| crystal | symmetry | system | measured | theory | remark | result |
|---|---|---|---|---|---|---|
| Sn2PbBaO6 | P4/mmm | +2.4% shear deformation between [110] and [001] | - | DFT (PBE) | - | calculated band gap 1.24 eV |
| Li4SrN2 | I41/amd | -1% biaxial strain in the (001) plane | - | PET-MAD-S 1.6+D3(BJ) (machine-learned potential) | - | energy relative to the unstrained cell 1.122 meV/atom; mean in-plane stress, positive in tension -1.350 GPa |
| HfTi2Sr3O9 | P4/mmm | (001) in-plane biaxial strain of +2.25% | - | DFT (PBE) | - | lattice constant a 4.116 Å; lattice constant c 11.85 Å; density 5.636 g/cm³; mean distance to the nearest neighbour 2.159 Å; shortest distance from O to its first shell of neighbours 1.912 Å; longest distance from O to its first shell of neighbours 2.078 Å |
| Al2LuYO6 | I-42m | - | - | r2SCAN meta-GGA | doubtful: it includes the strain energy of another functional's geometry | formation energy -3.65 eV per atom |
| Au3Ni5 | I4/mmm | (110) in-plane biaxial strain of -2% | - | EAM (force field) | - | energy relative to the unstrained cell 4.642 meV/atom; mean in-plane stress, positive in tension -2.988 GPa |
| CuSO4 | F-43m | - | CuSO4 (Pnma): volume = 11.27 Å³/atom (100 K, diffraction) | SevenNet-0 (machine-learned potential) | - | volume 20.0 Å³ per atom |
| Co2RuSi6 | Immm | pressure: 10 GPa | - | DFT (PBEsol) | - | density of states within about 0.2 eV of the Fermi level 0.415 states/eV per atom |
| HgSbSe2S | - | isolated sheet | - | DFT (PBE) | - | ionization potential 5.78 eV |
| Ti2InCN2 | Cm | +2% uniaxial strain along [100] | - | DFT (PBE) | - | longest distance from C to its first shell of neighbours 2.298 Å; mean transverse strain -0.564 % |
| Hg2Mg2SeTe3 | Pmm2 | - | - | DFT (PBE) | - | formation energy -0.55 eV per atom |
| Bi2HfCd | R-3m | constrained to the CdTiBi2 lattice | - | DFT (PBEsol) | - | density of states within about 0.2 eV of the Fermi level 0.700 states/eV per atom; mean Fermi velocity 5.255 10⁵ m/s |
| NbHf2O6 | P-3m1 | +3% (0001) biaxial strain, out-of-plane dimension fixed | - | r2SCAN meta-GGA | - | mean in-plane stress, positive in tension 15.68 GPa |
| MoW2TaS8 | P3m1 | under uniaxial strain of +3% in the [1-100] direction | - | GFN1-xTB (tight binding) | doubtful: it relaxed to a cell whose proportions differ from the given one's by over 8% | density of states within about 0.4 eV of the Fermi level 0.242 states/eV per atom; energy relative to the unstrained cell 7.464 meV/atom; uniaxial stress, positive in tension 4.510 GPa |
| K2BiAsSnS6 | P3 | - | - | DFT-LDA | - | hole mass (harmonic mean over directions) 0.808 m_e |
| Mg2GeSiN4 | Pc | pressure: 5 GPa | - | DFT (PBEsol) | - | static dielectric constant 8.7 |
| TaYS4 | C2/c | - | - | DFT (PBE) | - | volume 21.8 Å³ per atom |
| MoWS2Te2 | P3m1 | - | - | optB86b-vdW | - | volume 21.5 Å³ per atom |
| SnO2 | P6222 | pressure: 6 GPa | SnO2 (P42/mnm) at ambient pressure: volume = 11.92 Å³/atom (diffraction) | DFT (PBEsol) | doubtful: it relaxed to a cell whose proportions differ from the given one's by over 8% | volume 18.2 Å³ per atom |
| SnTiPbBaO6 | I-4 | - | - | DFT (PBEsol) | - | density 7.747 g/cm³; mean distance to the nearest neighbour 2.128 Å; lattice constant a 5.679 Å; lattice constant c 8.069 Å; mean distance from the Pb site to its 12 nearest neighbours 2.845 Å |
| Fe2Ba2OS2F2 | I4/mmm | - | - | DFT (PBEsol) | - | net magnetic moment 0.84 μB per atom |
| zinc-blende InP | F-43m | +2.4% shear deformation between [110] and [001] | - | PET-MAD-S 1.6 (machine-learned potential) | - | energy relative to the unstrained cell 1.944 meV/atom; shear stress 1.002 GPa |
| Mo4SSeTe6 | P3m1 | +1.6% biaxial strain in the (0001) plane | - | rev-vdW-DF2 | - | energy relative to the unstrained cell 5.773 meV/atom; mean in-plane stress, positive in tension 2.473 GPa |
| SnHfSe4 | P4/mmm | pressure: 1 GPa | - | PET-MAD-S 1.6 (machine-learned potential) | - | volume 24.3 Å³ per atom |
| NiAs-type MoN | P63/mmc | under uniaxial strain of -3% in the [1-100] direction | - | PET-OMAD-S (machine-learned potential) | - | lowest optical phonon at the zone centre (negative if imaginary) 172.9 cm⁻¹ |
| YLuO3 | P-3m1 | - | - | DFT (PBEsol) | - | calculated smallest direct gap 4.364 eV |
| delta-WC | - | -4.5% (0001) biaxial strain, out-of-plane dimension fixed | - | DFT (PBE) | - | density of states within about 0.2 eV of the Fermi level 0.126 states/eV per atom; energy relative to the unstrained cell 140.3 meV/atom; mean in-plane stress, positive in tension -52.78 GPa |
| Zn3Mg2O5 | Cm | - | Zn0.6Mg0.4O (alloy, wurtzite, P63mc): optical gap = 4.35 eV (film, 298 K, approximate, excitonic absorption edge, barrier layers, optical transmittance) | HSE06@PBE | - | calculated band gap 3.48 eV |
| Cd3Co3B4O12 | R3 | - | - | PBE+U | - | net magnetic moment 0.14 μB per atom |
| PtZrS4 | - | isolated sheet, uniaxial strain ε_yy = +2%, y in-plane and ⊥ shortest lattice vector | - | DFT (PBEsol) | - | lattice constant a 3.578 Å; lattice constant b 5.932 Å; mean distance to the nearest neighbour 2.434 Å; height between the outermost atoms 2.961 Å; shortest distance from Zr to its first shell of neighbours 2.548 Å; longest distance from Zr to its first shell of neighbours 2.567 Å |
| NiGaO3 | R-3 | - | - | PET-OMat-S (machine-learned potential) | not the ground state | elastic constant C11 247.0 GPa; elastic constant C12 160.9 GPa; elastic constant C13 99.77 GPa; elastic constant C33 245.6 GPa; elastic constant C44 11.35 GPa |
| VTaAl2O8 | Cm | - | - | DFT (PBE) | doubtful | mean electron effective mass 3.31 electron masses |
| SnGe3Te4 | Cm | - | - | HSE06 hybrid DFT | - | calculated band gap 0.48 eV |